Computed values

According to PET-OMAD-S+D3(BJ) (machine-learned potential), rhombohedral perovskite AlBiO3 (under biaxial strain of -2.25% in the (0001) plane) has a cell volume per atom of 10.4 Å³ per atom.
According to DFT-PBEsol, Sn2ZrHfSe8 in C2, #5 has a cell volume per atom of 30.2 Å³ per atom.
When HfO2 (P21/c) at ambient pressure is measured, the volume is 11.53 Å³/atom (diffraction). At the DFT-PBE level, rutile HfO2 in P42/mnm (at 12 GPa) shows a cell volume per atom of 12.1 Å³ per atom.
When SnO2 (P42/mnm) is measured, the volume is 11.92 Å³/atom (diffraction). At the rigid-ion Morse (force field) level, SnO2 in P42/nmc, #137 shows a cell volume per atom of 11.8 Å³ per atom.
According to DFT-PBEsol, MnFeAu2 in Pmmm has a cell volume per atom of 14.9 Å³ per atom.
According to DFT (r2SCAN), Ta8C5 in R-3m has a cell volume per atom of 13.1 Å³ per atom.
According to GFN1-xTB (tight binding), GeSi3C in R3m, #160 (under biaxial strain of +1.2% in the (0001) plane) has a cell volume per atom of 18.6 Å³ per atom.
According to SevenNet-0 (machine-learned potential), VMoGe4 in P21/m (-2% uniaxial strain along [100]) has a cell volume per atom of 15.7 Å³ per atom.
According to SevenNet-0 (machine-learned potential), Ni2CoFe3 in C2/m, #12 (under biaxial strain of +2% in the (001) plane) has a cell volume per atom of 11.5 Å³ per atom.
According to PBE+D3(BJ), Mo2WTaS8 in P3m1, #156 has a cell volume per atom of 17.7 Å³ per atom.
As measured, PdCs2C2 (P-3m1) has a volume of 29.02 Å³/atom (diffraction). According to PET-OMAD-S (machine-learned potential), PdCs2C2 in P-3m1, #164 has a cell volume per atom of 28.2 Å³ per atom.
According to PBE+D4, BiLiCl4 in C2/m, #12 has a cell volume per atom of 25.7 Å³ per atom.
According to WC, YLaN2 in R-3m, #166 has a cell volume per atom of 16.3 Å³ per atom.
Measurements on unstrained LaCuOSe (P4/nmm) find a volume of 18.19 Å³/atom (diffraction). According to PET-OMAD-S (machine-learned potential), LaCuOSe in P4/nmm (-2% biaxial strain in the (001) plane) has a cell volume per atom of 17.3 Å³ per atom.
At the DFT-PBEsol level, V2YLaO6 in Pmn21, #31 shows a cell volume per atom of 11.4 Å³ per atom.
At the rigid-ion Morse (force field) level, TiBa2SiO6 in Fm-3m, #225 shows a cell volume per atom of 12.1 Å³ per atom.
In the lab, Cu2ZnGeSe4 (I-42m) shows a volume of 21.73 Å³/atom (diffraction). At the MACE-MPA-0 (machine-learned potential) level, stannite Cu2ZnGeSe4 in I-42m shows a cell volume per atom of 22.6 Å³ per atom.
At the PET-OMat-S (machine-learned potential) level, Ga3Sc2YN6 in C2, #5 shows a cell volume per atom of 11.3 Å³ per atom.
At the DFT-PBEsol level, NbTaAl2O8 in Cm, #8 (under biaxial strain of +3.6% in the (001) plane) shows a cell volume per atom of 12.4 Å³ per atom.
Experimentally, GaP (F-43m) has a volume of 20.24 Å³/atom (diffraction). At the GFN1-xTB (tight binding) level, wurtzite GaP in P63mc shows a cell volume per atom of 22.5 Å³ per atom.
When unstrained La4Sb3 (I-43d) is measured, the volume is 31.89 Å³/atom (diffraction). At the PET-OMAD-S (machine-learned potential) level, La4Sb3 in I-43d, #220 (-0.8% uniaxial deformation along [111]) shows a cell volume per atom of 31.5 Å³ per atom.
In the lab, Bi2Te3 (R-3m) shows a volume of 33.95 Å³/atom (diffraction). At the PET-OMAD-S+D3(BJ) (machine-learned potential) level, Bi2Te3 in R-3m, #166 shows a cell volume per atom of 31.6 Å³ per atom.
In experiments on unstrained MgS (Fm-3m), the volume is 17.61 Å³/atom (diffraction). According to SevenNet-0+D3(BJ) (machine-learned potential), B3 MgS (+0.75% uniaxial deformation along [111]) has a cell volume per atom of 22.3 Å³ per atom.
As measured, TiSrO3 (Pm-3m) has a volume of 11.91 Å³/atom (diffraction). According to DFT-PBE, TiSrO3 in Amm2, #38 has a cell volume per atom of 12.3 Å³ per atom.
At the DFT-PBEsol level, SrSc2HfO6 in Imm2 shows a cell volume per atom of 12.5 Å³ per atom.
At the PET-OMAD-S (machine-learned potential) level, HgPb3Se4 in R3m, #160 shows a cell volume per atom of 35.1 Å³ per atom.
At the WC level, AlIn3P4 in P-43m, #215 (under biaxial strain of -1.2% in the (001) plane) shows a cell volume per atom of 23.7 Å³ per atom.
As measured, unstrained WS2 (P63/mmc) has a volume of 17.68 Å³/atom (diffraction). According to PBE+D3(BJ), WS2 in P63/mmc, #194 (under biaxial strain of +1.5% in the (0001) plane) has a cell volume per atom of 17.9 Å³ per atom.
According to PET-OMAD-S (machine-learned potential), Pt3Zn3Ga2 in Pmm2 has a cell volume per atom of 14.4 Å³ per atom.
According to DFT (r2SCAN), LaBiAl2O6 in R32 has a cell volume per atom of 10.8 Å³ per atom.
At the PET-OMat-S (machine-learned potential) level, AlPtRhFe in Pmmm, #47 (under 1.5 GPa) shows a cell volume per atom of 13.9 Å³ per atom.
According to r2SCAN+D4, Ga2TeSe in P-3m1, #164 (-2.4% uniaxial deformation along [0001]) has a cell volume per atom of 27.1 Å³ per atom.